Computed values

compound & space group & system & functional & remark & result & experimental value \\
\hline
Mg3IrO6 & R-3 & - & DFT (r2SCAN) & - & density of states within about 0.4 eV of the Fermi energy 0.623 states/eV per atom & - \\
KScTe$_{2}$ & P6$_{3}$/mmc & - & hybrid DFT (HSE06) & - & theoretical electronic band gap 1.61 eV & - \\
BaCu3O4 & Cmmm & - & hybrid DFT (HSE06) & doubtful & theoretical electronic band gap 2.63 eV & - \\
C40 VSi2 & P6222 & +0.5% biaxial strain in the (11-20) plane & DFT (r2SCAN) & - & strain component in the direction normal to (11$\bar{2}$0) -0.167 % & - \\
V$_{3}$WCo$_{4}$Ge$_{4}$ & Pm & - & N12 & - & density of states within about 0.4 eV of the Fermi energy 0.891 states/eV per atom & - \\
TaNbAu$_{8}$Ag$_{2}$ & P4/mmm & under uniaxial strain of -1.5% in the [001] direction & rMS-RPBEl & - & density of states within about 0.4 eV of the Fermi energy 0.468 states/eV per atom & - \\
In4TeSeS2 & P1 & Cm order with 60% unlike pairs & rev-vdW-DF2 & - & relative energy vs. the Cm ordering with 50% heteroatomic pairs -2.535 meV per atom & - \\
SnBi$_{2}$PbO$_{6}$ & R3 & - & GW (G₀W₀@r²SCAN) & - & theoretical electronic band gap 2.99 eV & - \\
Ti$_{3}$Sn & Pm$\bar{3}$m & under biaxial strain of +2.4% in the (110) plane & DFT (r2SCAN) & - & ρ 5.872 g cm⁻³; average nearest-neighbour interatomic distance 2.899 Å; shortest Sn–neighbor distance in the first coordination shell 2.899 Å; first-shell Sn bond distance (max.) 3.008 Å; strain component in the direction normal to (110) -1.328 % & unstrained Ti3Sn (P63/mmc): density = 6 g/cm³ \\
PCl$_{2}$ & P$\bar{1}$ & - & rev-vdW-DF2 & - & average volume per atom 27.0 Å^3/atom & - \\
tetragonal WO3 & P4/ncc & -0.75% uniaxial strain along [001] & DFT-PBEsol & - & average volume per atom 13.6 Å^3/atom & unstrained WO3 (P4/ncc): volume = 13.74 Å³/atom (diffraction) \\
CoCu & R$\bar{3}$m & at 10 GPa & DFT-PBEsol & - & density of states within about 0.2 eV of the Fermi energy 0.979 states/eV per atom; average electron speed at the Fermi level 3.426 10⁵ m/s; spin polarization near the Fermi level -63.60 %; largest single-site spin moment (m$_{max}$) 1.488 Bohr magnetons; ΔH relative to P$\bar{3}$m1 91.78 meV per atom & - \\